Cd5Hg3SSeTe6 (P1) by DFT-PBE => cell volume per atom 34.4 A^3/atom
(100) MnP-type PW surface (Pnma), thickness t = 11.4 Å by DFT (LDA) => workfunction 5.15 eV
InGaS2 (P63mc), sheet, 2 layers by r2SCAN+D3(BJ) (remark: doubtful) => electron affinity (EA) 4.83 eV
SSb2Te2 (R3m) by PBE+D3(BJ) => a 4.146 Å, lattice parameter c 28.66 Å, crystal density 6.198 g/cm^3, average nearest-neighbor distance ⟨d_NN⟩ 2.899 Å, mean interlayer d-spacing 9.554 Å
Ge7Si (R3), Sb substituting for Ge (site 2 of 3), 7.14% Sb-doped by DFT-PBEsol => N(E) within ~0.4 eV of E_F 0.304 states/eV per atom
Cu3Sn (Pmmn), (100) surface, 8.7 Å film by PET-OMat-S (machine-learned potential) => surface energy per unit area 0.96 J m⁻²
Sc2GaN3 (Cmc21) by PBE0 => theoretical VBM–CBM gap 2.84 eV
pyrargyrite Ag3S3Sb, Si substituting for Sb, on 1 of 4 sublattice sites by DFT-PBEsol (remark: doubtful: the moment doesn't fit the electron count, so bands are partly filled on this k-mesh) => theoretical maximum gap around the Fermi energy 0.345 eV, theoretical gap between the highest occupied and lowest unoccupied levels 0.000 eV [measured: undoped Ag3S3Sb (R3c): band gap = 1.91 eV (single crystal, 300 K, optical absorption edge)]
magnesium zinc sulfide (MgZn2S3) (P3m1), (11-20) slab, thickness t = 7.7 Å by hybrid DFT (HSE06) => VBM depth below vacuum 6.86 eV
titanium zirconium oxide (TiZrO4) (Pc) by DFT-PBE => crystal density 5.023 g/cm^3, average nearest-neighbor distance ⟨d_NN⟩ 1.921 Å, a 4.995 Å, lattice parameter b 4.998 Å, lattice parameter c 5.412 Å, β (conventional cell) 96.34 degrees [measured: TiZrO4 (orthorhombic, Pbcn): density = 5.15 g/cm³ (theoretical density from unit cell)]
Sc2InN3 (P-3m1), neutral N vacancy (site 2 of 4), 36-atom cell by DFT (r2SCAN) => theoretical maximum gap around the Fermi energy 0.590 eV, theoretical gap between the highest occupied and lowest unoccupied levels 0.000 eV
Co2PBr (P-6m2), (11-20) surface, 9.6 Å film by DFT-PBEsol => average nearest-neighbor distance ⟨d_NN⟩ 2.211 Å, height difference between the highest and lowest nuclei in the film 9.412 Å, minimum nearest-neighbour distance 2.120 Å
GeHf2O8Si (P-1) by SevenNet-0 (machine-learned potential) => polycrystalline shear modulus in the Voigt-Reuss-Hill approximation 105.7 GPa, Hill-averaged Young's modulus 271.5 GPa, Γ-point frequency of the computational cell's topmost phonon branch 791.4 cm-1, Si3GeO8–Hf3GeO8 mixing energy (C2/m endmembers as reference) 61.87 meV per atom, Poisson's ratio (Hill) 0.285, longitudinal wave velocity of the polycrystalline aggregate 6.799 km/s
tantalum molybdenum selenide (TaMoSe4) (P-6m2) by PBE+D3(BJ) => a 3.353 Å, lattice parameter c 12.65 Å
(0001) ilmenite O3SnZn surface, thickness t = 14.3 Å by WC => VBM depth below vacuum 6.76 eV
molybdenum vanadium sulfide (MoVS4) (Pmma), isolated sheet, layer count 1 by DFT (LDA) => workfunction 6.08 eV
intermetallic WMo2 (P-3m1), Nb substituting for W, 25% Nb doping, in-plane biaxial strain of +1.2%, (0001) orientation (pseudocubic {111}) by rSCAN => N(E) within ~0.4 eV of E_F 0.522 states/eV per atom
SSeSn2 (Pmn21) by DFT (LDA) => theoretical VBM–CBM gap 0.51 eV
indium selenide (InSe) (R3m) by PET-OMAD-S+D3(BJ) (machine-learned potential) => cell volume per atom 27.3 A^3/atom
HfSSe (Cm) by PBE+D3(BJ) => a 6.339 Å, lattice parameter b 10.98 Å, lattice parameter c 5.973 Å, β (conventional cell) 90.71 degrees
PdSe2 (Pa-3) by optB86b-vdW => N(E) within ~0.4 eV of E_F 0.566 states/eV per atom
CsCl-type LiPd by DFT (r2SCAN) => N(E) within ~0.2 eV of E_F 0.282 states/eV per atom, mean magnitude of the group velocity on the Fermi surface 8.669 10⁵ m/s
gold aluminum gallium telluride (Au3Al2GaTe6) (Cm) by PET-MAD-S 1.6 (machine-learned potential) => ΔH_f -0.26 eV atom⁻¹
CdGePAs (R3m), (11-20) surface, 4.1 Å film by DFT-PBEsol => average nearest-neighbor distance ⟨d_NN⟩ 2.332 Å, height difference between the highest and lowest nuclei in the film 2.909 Å, minimum nearest-neighbour distance 2.235 Å